Computed values

Al2Ba3Si2 (Immm), +3% biaxial strain in the (100) plane, other dimensions held by DFT (PBEsol) => density of states within about 0.2 eV of the Fermi level 0.502 states/eV per atom, energy relative to the unstrained cell 13.74 meV/atom, mean in-plane stress, positive in tension 2.271 GPa
SnGeSiO6 (P2) by HSE06@PBE => calculated smallest direct gap 4.811 eV
Al3B5N8 (Imm2) by optB88-vdW => energy of formation -1.09 eV per atom
BiGaSeTe2 (R3m) by optB88-vdW (remark: doubtful: the gap is so narrow that the bands may be crossed or inverted) => calculated smallest direct gap 0.670 eV
Cl5Li2Na3 (C2/m) by PET-OMat-S (machine-learned potential) => shear modulus (Hill average) 15.13 GPa, Young's modulus (Hill average) 37.90 GPa, Poisson's ratio (Hill average) 0.253, longitudinal speed of sound in a polycrystal 4.681 km/s, transverse speed of sound in a polycrystal 2.693 km/s, elastic Debye temperature 324.3 K
C4Ge4Si7Ta (P3m1) by SevenNet-l3i5 (machine-learned potential) => volume 15.1 Å³ per atom
antifluorite Mg2Si by DFT-LDA => calculated band gap 0.16 eV [measured: band gap = 0.77 eV (extrapolated to 0 K)]
Ca4OPSb (I4mm), +0.8% biaxial strain in the (001) plane by DFT (PBE) => hole mass (harmonic mean over directions) 0.338 m_e, energy relative to the unstrained cell 1.067 meV/atom, mean in-plane stress, positive in tension 0.942 GPa
Hf2TiWO8 (Pmmm), +2.4% uniaxial strain along [100] by DFT (PBEsol) => lattice constant a 3.142 Å, lattice constant b 6.660 Å, lattice constant c 6.728 Å, density 8.452 g/cm³, mean distance to the nearest neighbour 2.021 Å, shortest distance from O to its first shell of neighbours 1.991 Å
GeTe, 2D slab, +0.5% biaxial strain in its plane by SevenNet-0 (machine-learned potential) (remark: without LO-TO splitting) => top optical phonon 145 cm⁻¹
GeSn3 (C2/c), -3.6% biaxial strain in the (001) plane by GFN1-xTB (tight binding) => volume 20.3 Å³ per atom
Cu2InAlO4 (C2/m), +1.6% uniaxial strain along [010] by DFT-LDA => volume 11.6 Å³ per atom
Fe3Li2O8Te (P63mc), +2.25% biaxial strain in the (0001) plane, other dimensions held by MACE-MPA-0 (machine-learned potential) => energy relative to the unstrained cell 8.839 meV/atom, mean in-plane stress, positive in tension 5.432 GPa
Mg4CuO5 (I4/mmm), +1% biaxial strain in the (001) plane by PET-OMat-S (machine-learned potential) => energy relative to the unstrained cell 1.436 meV/atom, mean in-plane stress, positive in tension 2.360 GPa
AsMnNaO4 (Pnma) by SevenNet-0 (machine-learned potential) (remark: not the ground state) => volume 13.4 Å³ per atom [measured: volume = 12.76 Å³/atom (diffraction)]
CN3Ti4 (C2/m), +0.8% uniaxial strain along [100] by DFT-LDA => density of states within about 0.2 eV of the Fermi level 0.349 states/eV per atom, energy relative to the unstrained cell 0.895 meV/atom, uniaxial stress, positive in tension 3.872 GPa